Calculated properties

intermetallic Pt₂In₃(112̄0) slab in P3̄m1, no. 164
functional: r²SCAN+rVV10
surface formation energy: 1.2 J m⁻²

calcite-type GaBO₃
functional: r2SCAN
shear modulus: 117 GPa
Young's modulus: 297 GPa

strontium zinc fluoride Sr₄Zn₃F₁₄ in P6̄2m, no. 189
functional: r²SCAN+U, scaled to measurement
r2SCAN+U-derived photon energy of Mn(II) emission: 2.01 eV

T-YTaO4 in I41/a
functional: r2SCAN
formation enthalpy: -3.5 eV per atom
measured: YTaO4 (M' monoclinic, P2/c): formation enthalpy -2067 kJ/mol (powder, 298 K, oxide melt solution calorimetry with literature oxide enthalpies)

Cr³⁺-doped Rb₂LiInF₆
functional: our DFT code and PySCF (periodic CASCI)
position of the ²E level: 1.943 eV
Stokes shift ΔE_S(⁴T_2): 0.473 eV
luminescence energy: 1.340 eV

layer of Al₄AsSb₃ on +0%-strained Ga₃InSb₄, starting with the cation plane
functional: VASP (LAK)
remark: positive if it keeps its carrier in the second material
offset between the valence band maxima: 0.479 eV
ΔE_CB: 0.256 eV

zirconium ruthenium antimonide ZrRuSb in F4̄3m, no. 216, (111) face
functional: r²SCAN+rVV10
surface formation energy: 1.6 J m⁻²

InGaTeO6 in P42nm
functional: HSE06+D3
net magnetization: 0.0 Bohr magnetons per atom

Ba2RhTaO6 in P4/mmm, (110) surface
functional: r2SCAN
work function: 4.5 eV

potassium aluminum oxide K₅AlO₄ in I222, no. 23, site: K1
functional: r²SCAN+U ΔSCF estimate, scaled to measurement
est. lowest Eu(II) 4f-to-5d transition energy in absorption: 1.54 eV

WS2, doped with 10^20.7 cm⁻³ Nb, grown at 1100 °C with anion share 0.8
functional: VASP (PBEsol)
log₁₀ of the hole density in cm⁻³: 20.70
acceptor ionization energy: 0.110 eV
supersaturation of the dopant: -0.184 eV

trigonal Cs₃Sb₂Cl₉ in P3̄m1, no. 164
functional: r²SCAN+rVV10
calculated density: 3.55 g/cm³
formation energy with respect to competing phases: -17 meV per atom
atomization energy per atom: 3.13 eV per atom

ZnCr2O7 in C2
functional: r²SCAN+U
formation enthalpy: -1.6 eV per atom

CaBe2N2 in I4/mcm
functional: HSE06
calculated smallest direct band-gap energy E_g,dir: 3.83 eV

ZrTe₂Se in P2₁/m, no. 11
functional: optB86b-vdW
formation enthalpy: -0.8 eV per atom

Sc₂O₂S in P3̄m1, no. 164
functional: r2SCAN
average volume per atom: 14 Å³ per atom
measured: Sc2O2S (P63/mmc): volume 13.43 Å³/atom (diffraction)